Computed values

r2SCAN-L gives Cs2KSbF6 in Fm-3m an atomic volume of 21 A^3/atom.
PET-MAD-S 1.6 (machine-learned potential) gives orthorhombic SrCuO2 an atomic volume of 14 A^3/atom.
PET-OMat-S (machine-learned potential) predicts that IrNiSi in P4/nmm (at 3 GPa) has an atomic volume of 12 A^3/atom.
HSE predicts that δ-MoN in P63mc has an atomic volume of 10 A^3/atom. When MoN (P63mc) is measured, the volume is 10.01 Å³/atom (diffraction).
HISS+SOC predicts that Nb3Au2 in I4/mmm has an atomic volume of 17 A^3/atom. Experiment gives Nb3Au2 (I4/mmm) a volume of 17.34 Å³/atom (diffraction).
GGA-PBEsol predicts that vanadium(II) selenide in Cmcm (+1.5% axial strain in the [010] direction) has an atomic volume of 17 A^3/atom. Measurements on unstrained VSe (P63/mmc) find a volume of 16.59 Å³/atom (diffraction).
GGA-PBEsol gives KInS2 in Pna21 an atomic volume of 28 A^3/atom. Experimentally, KInS2 (C2/c) has a volume of 27.91 Å³/atom (diffraction).
PET-OMat-S (machine-learned potential) gives CoAg4Cu3 in P3m1 an atomic volume of 15 A^3/atom.